## orthorhombic CsSmGeSe₄ (P2₁2₁2₁)
r2SCANh results
volume per atom: 32.1 Å³ per atom
observed: volume = 31.04 Å³/atom (298 K, diffraction)

## post-perovskite CaPtO₃
rev-vdW-DF2 results
rigidity modulus μ of the isotropic aggregate: 74.6 GPa
polycrystalline elastic modulus E: 193 GPa
Poisson's ratio (polycrystalline average): 0.297
C11: 345 GPa
C12: 95.4 GPa
C13: 65.2 GPa

## rock-salt CsF
rev-vdW-DF2 results
volume per atom: 27.0 Å³ per atom
observed: volume = 27.11 Å³/atom (diffraction)

## tetragonal TlS (I4/mcm)
PBEsol results
E_f: -0.21 eV/atom
observed: formation enthalpy = -52.72 kJ/mol (298 K)

## BaMnF4 (Cmc21)
r2SCAN+U results
rigidity modulus μ of the isotropic aggregate: 23.6 GPa
polycrystalline elastic modulus E: 62.4 GPa
Poisson's ratio (polycrystalline average): 0.320
C11: 143 GPa
C12: 39.6 GPa
C13: 59.1 GPa

## rhombohedral AsI₃ (R3̄)
PBEsol results
remark: it relaxed far from the starting structure
E_f: -0.20 eV/atom
observed: formation enthalpy = -58.2 kJ/mol (D0_5, trigonal, 298 K)

## ZnAl2O4 spinel (Fd-3m)
HSE06 results
E_f: -2.76 eV/atom
observed: formation enthalpy = -2071.1 kJ/mol (cubic, 298 K)

## trigonal PtSe₂ (P3̄m1), on the r2SCAN+rVV10 structure
LAK results
calculated bandgap: 0.00 eV
observed: PtSe2 (1T, P-3m1): band gap = 0.62 eV (film, bilayer, scanning tunneling spectroscopy)

## cubic GdIn₃ (Pm3̄m)
vdW-DF3-opt2 results
lattice parameter a: 4.625 angstrom
observed: a = 4.61 Å (AuCu3 type, X-ray diffraction)

## monoclinic Ag₂MoI₄O₁₄ (C2/c)
PBEsol results
E_f: -0.65 eV/atom

## monoclinic CsCdInTe₃ (C2/c), on the r2SCAN+rVV10 structure
HISS results
calculated bandgap: 2.39 eV
observed: band gap = 1.78 eV (monoclinic)

## rock-salt LiCl (Fm3̄m)
SCAN results
zone-center TO phonon frequency: 199 1/cm
observed: zone-centre TO phonon = 191.1 cm⁻¹

## GdFeO3 (Pnma)
revPBE+D3 results
lattice parameter a: 5.645 angstrom
cell length b: 7.653 angstrom
lattice constant c: 5.323 angstrom
observed: a = 5.346, b = 5.6, c = 7.662 Å (orthorhombic perovskite, 293 K, Pbnm setting, powder XRD, on the paper's own axes)

## RTA (RbTiO(AsO₄))
r2SCAN results
atomisation energy per atom: 5.16 eV/atom

## CuAu-type NbIr
HSEsol results
rigidity modulus μ of the isotropic aggregate: 120 GPa
polycrystalline elastic modulus E: 318 GPa
Poisson's ratio (polycrystalline average): 0.326
C11: 502 GPa
C12: 180 GPa
C13: 210 GPa
observed: Young's modulus = 268 GPa (L1_0)

## double perovskite Ba₂MgWO₆ (Fm3̄m)
optB88-vdW results
volume per atom: 13.5 Å³ per atom
observed: volume = 13.32 Å³/atom (diffraction)